Calculated properties

1. Al3Pd2Sm (space group P6/mmm, hexagonal): r²SCAN unit-cell parameter a 5.409 Å, unit cell dimension c 4.213 Å; vs lab value: a = 5.397, c = 4.199 Å (single crystal, 20 K, single-crystal neutron diffraction)
2. ilmenite-type BiNaO3: revPBE unit-cell parameter a 5.712 Å, unit cell dimension c 16.708 Å; vs lab value: a = 5.567, c = 15.989 Å (diffraction)
3. SrB6 (space group Pm-3m): MS2 unit-cell parameter a 4.175 Å; vs lab value: a = 4.19 Å (cubic hexaboride)
4. LiO8W2Yb (space group P2/c, monoclinic): PBE0 unit-cell parameter a 4.954 Å, b lattice parameter 5.922 Å, unit cell dimension c 10.866 Å, interaxial angle β 114.92 deg
5. As2Br3Cd4 (space group Pa-3, cubic): revPBE unit-cell parameter a 13.156 Å; vs lab value: a = 12.625 Å (150 K, diffraction)
6. MoPt2-type Pt2V (space group Immm, orthorhombic): optB88-vdW unit-cell parameter a 2.747 Å, b lattice parameter 3.812 Å, unit cell dimension c 8.445 Å; vs lab value: a = 2.73, b = 3.8, c = 8.323 Å (diffraction, on the paper's own axes)
7. cubic AlN (space group F-43m, cubic): r2SCAN+D3 unit-cell parameter a 4.356 Å; vs lab value: a = 4.38 Å (zincblende)
8. C2K2MgO6 (space group R-3m, rhombohedral): revPBE unit-cell parameter a 5.264 Å, unit cell dimension c 18.597 Å; vs lab value: a = 5.155, c = 17.31 Å (298 K, synchrotron powder XRD)
9. orthorhombic H2Sr: r2SCANh unit-cell parameter a 6.347 Å, b lattice parameter 3.842 Å, unit cell dimension c 7.301 Å; vs lab value: a = 6.361, b = 3.857, c = 7.303 Å (293 K, diffraction, on the paper's own axes)
10. cubic O7P2Si (space group Pa-3, cubic): SCAN unit-cell parameter a 7.642 Å; vs lab value: a = 7.475 Å (cubic)
11. HfO3Pb (space group Pbam, orthorhombic): rVV10 unit-cell parameter a 5.906 Å, b lattice parameter 11.853 Å, unit cell dimension c 8.278 Å; vs lab value: a = 5.856, b = 11.729, c = 8.212 Å (100 K, diffraction, on the paper's own axes)
12. L21-AlNi2Ti: r²SCAN unit-cell parameter a 5.858 Å; vs lab value: a = 5.86 Å (L2_1)